Computed values

When Y₂NiN₂ (I4/mmm) is calculated with DFT (r2SCAN), the mean atomic volume is 14.3 A^3/atom.
We ran r2SCAN+rVV10 on CdRh2Se4 (Fd-3m) and found that its mean atomic volume is 21.6 A^3/atom.
We ran DFT (r2SCAN) on NbTcB (Pmma) and found that its mean atomic volume is 12.4 A^3/atom.
We ran r2SCAN+U on LiV₂O₅ (Cmcm) and found that its mean atomic volume is 10.5 A^3/atom. In experiments on LiV2O5 (Pnma), the volume is 11.66 Å³/atom (diffraction).
When Cs2NaLaP2 (Ibam) is calculated with DFT (r2SCAN), the mean atomic volume is 36.3 A^3/atom.
We ran DFT (r2SCAN) on Ag2CuZrF8 (P-1) and found that its mean atomic volume is 14.1 A^3/atom.
When LaRhNH (Pmmm) is calculated with DFT (r2SCAN), the mean atomic volume is 13.6 A^3/atom.
We ran DFT (r2SCAN) on Ba₃Zn₂Ga₄ (P6̄2m) and found that its mean atomic volume is 28.7 A^3/atom.